{"formula": "Pb2OF2", "sg": "P42/nmc, no. 137", "xc": "DFT-r2SCAN", "magnetic moment per atom [μB/atom]": 0.00}
{"formula": "BiCuTe2", "sg": "P-3m1", "xc": "r2SCAN+rVV10", "E_f [eV atom⁻¹]": -0.15, "observed": "BiCuTe2 (phase not stated): formation enthalpy = -61.3 kJ/mol, or -0.159 eV/atom (298 K, EMF)"}
{"formula": "RbGa(HPO3)2", "sg": "P-3m1, no. 164", "xc": "DFT-r2SCAN", "magnetic moment per atom [μB/atom]": 0.00}
{"formula": "K2Yb5Si12", "sg": "P-4m2, no. 115", "case": "(001) face", "xc": "r2SCAN+rVV10", "vacuum work function [eV]": 1.88}
{"formula": "CaAl2Si2", "sg": "P-3m1", "xc": "r2SCAN+rVV10", "density ρ [g/cm3]": 2.38, "signed distance to the hull of all other phases (positive above) [meV atom⁻¹]": -64, "energy of cohesion [eV atom⁻¹]": 4.22, "N(E_F) [per eV per atom]": 0.10}
{"formula": "C in Al27Ga3In6N36", "xc": "HSE06 level and multiphonon plus radiative capture, with detailed balance", "DLTS signal peak temperature T_p [K]": 741}
{"formula": "GaAs containing 10^18.1 Zn atoms/cm³, grown at 600 °C and anion richness 0.55 (0 = anion-poor, 1 = anion-rich)", "xc": "Our DFT code (r2SCAN)", "common logarithm of the number of holes per cubic centimeter": 18.04, "acceptor level above the valence band maximum [eV]": 0.0222, "supersaturation (μ − μ_sat) [eV]": -0.864}
{"formula": "CaYTi4Si2", "sg": "Amm2, no. 38", "xc": "DFT-r2SCAN", "volume [Å3/atom]": 20.2}
{"formula": "CsAu2Sn2", "sg": "P-3m1", "case": "(10-12) surface", "xc": "DFT-r2SCAN", "vacuum work function [eV]": 3.32}
{"formula": "Cu2Al", "sg": "Cmcm, no. 63", "xc": "DFT-r2SCAN", "density ρ [g/cm3]": 6.94, "signed distance to the hull of all other phases (positive above) [meV atom⁻¹]": 6, "energy of cohesion [eV atom⁻¹]": 4.02, "N(E_F) [per eV per atom]": 0.28}
{"formula": "Si-face 3C-SiC(111) terminated with 2/3 F and 1/3 Br under +2.5% strain", "xc": "DFT-PBEsol", "ΔE of the grafting reaction [eV per site]": -0.938}
{"formula": "Nb3Ru", "sg": "P4/mmm, no. 123", "xc": "DFT-r2SCAN", "volume [Å3/atom]": 16.7}
{"formula": "CuI with 20% CuBr, doped with 10^16.5 cm⁻³ S, grown at 350 °C with anion share 0.81", "xc": "VASP (PBEsol with hybrid band edges)", "common logarithm of the number of holes per cubic centimeter": 18.93, "acceptor level above the valence band maximum [eV]": 0.382, "log10 of the compensating charge density in cm⁻³": 18.42, "log₁₀ solid solubility (cm⁻³)": 19.02, "supersaturation (μ − μ_sat) [eV]": -0.216}
{"formula": "KNb3O6(SeO3)2", "sg": "R-3m, no. 166", "xc": "HSE06+D3", "computed smallest direct gap [eV]": 4.57, "density ρ [g/cm3]": 4.28, "signed distance to the hull of all other phases (positive above) [meV atom⁻¹]": 42}
{"formula": "RhB", "sg": "P-6m2, no. 187", "xc": "DFT-r2SCAN", "computed VBM–CBM gap [eV]": 0.00}
{"formula": "Ba2ZnBi2", "sg": "Ibam, no. 72", "xc": "DFT-HSE06", "computed smallest direct gap [eV]": 0.82}
{"formula": "Tl-1201 (TlSr2CuO5)", "case": "neutral oxygen vacancy (V_O)", "xc": "DFT-r2SCAN", "change in net magnetic moment per vacancy [Bohr magnetons]": 0.00}
{"formula": "NaSrPd4", "sg": "Cmmm", "xc": "DFT-r2SCAN", "E_f [eV atom⁻¹]": -0.36}
{"formula": "Rb2AgSbCl6", "sg": "P21/c, no. 14", "xc": "DFT-HSE06", "computed smallest direct gap [eV]": 3.84}
{"formula": "PbO", "sg": "P63mc", "xc": "DFT-HSE06", "computed smallest direct gap [eV]": 2.31, "observed": "PbO (P4/nmm): smallest direct gap = 2.84 eV (300 K, optical absorption)"}
{"formula": "AgTe", "sg": "Fm-3m, no. 225", "case": "(211) face", "xc": "DFT-r2SCAN", "surface energy [J m-2]": 0.31}
{"formula": "johachidolite (CaAlB3O7)", "xc": "DD-r2SCANH", "DD-r2SCANH minimum direct gap minus fundamental gap [eV]": 0.00}
{"formula": "In2O3: In2O3 with 4 F added and 1 O removed, in charge state −1, structure ad4485", "xc": "Our DFT code (PBEsol)", "energy referenced to the starting point [eV]": 0.03}
{"formula": "1.7 µm of Ga2AsP, doped to 1e15 cm⁻³", "xc": "DFT-PBEsol", "ΔE_f relative to the binaries [meV atom⁻¹]": 8.4}